Task: estimate the r2SCAN result for Mg2Zn2SSe3 [Pmm2].
Answer: volume 23.6 Å³/atom

Task: estimate the PET-OMat-S+D3(BJ) (machine-learned potential) result for chalcopyrite zinc tin diphosphide [I-42d].
Answer: volume 22.3 Å³/atom

Task: estimate the PBEsol result for Hf3NbGa2N2 [P3m1].
Answer: volume 14.8 Å³/atom

Q: What does r2SCAN give for Rb3K3TeS2Se3 [R3]?
A: The volume is 37.2 Å³/atom.

Task: estimate the LDA result for aluminium arsenide [P4_2/mnm].
Answer: volume 23.6 Å³/atom
Experimentally, AlAs (F-43m) has a volume of 22.67 Å³/atom (diffraction).

Q: What does PBEsol give for Na4HgP2 [R-3m]?
A: The volume is 25.9 Å³/atom.
In the lab, it shows a volume of 26.32 Å³/atom (diffraction).

Task: estimate the PBEsol result for La2Co2O3S2 [I4/mmm] (remark: not the ground state).
Answer: volume 14.9 Å³/atom

Q: What does HSE06+D3(BJ) give for NbWSSe3 [P3m1]?
A: The volume is 19.1 Å³/atom.

Q: What does HSE06 give for Mn4GaAl [Cmmm] (-2.4% biaxial strain in the (001) plane)?
A: The volume is 10.9 Å³/atom.

Q: What does r2SCAN give for LaAg2Al2 [I4/mmm] (+3% uniaxial strain along [110])?
A: The volume is 21.7 Å³/atom.

Task: estimate the PBEsol+U result for Mg2HgZnTe4 [I-42m].
Answer: volume 32.1 Å³/atom

Q: What does PBEsol give for MgAg2SiSe2S2 [Pc]?
A: The volume is 22.6 Å³/atom.

Q: What does r2SCAN give for Mg2HgP2 [P3m1]?
A: The volume is 19.9 Å³/atom.

Q: What does HSE06 give for CaSc2Te3 [P-3m1]?
A: The volume is 27.2 Å³/atom.

Task: estimate the HISS result for CuAl2-type AgIn2 (-1.5% biaxial strain in the (110) plane).
Answer: volume 22.3 Å³/atom
In the lab, unstrained AgIn2 (I4/mcm) shows a volume of 22.17 Å³/atom (diffraction).

Task: estimate the PET-OMAD-S (machine-learned potential) result for AgAuGa4 [P4/mmm].
Answer: volume 18.8 Å³/atom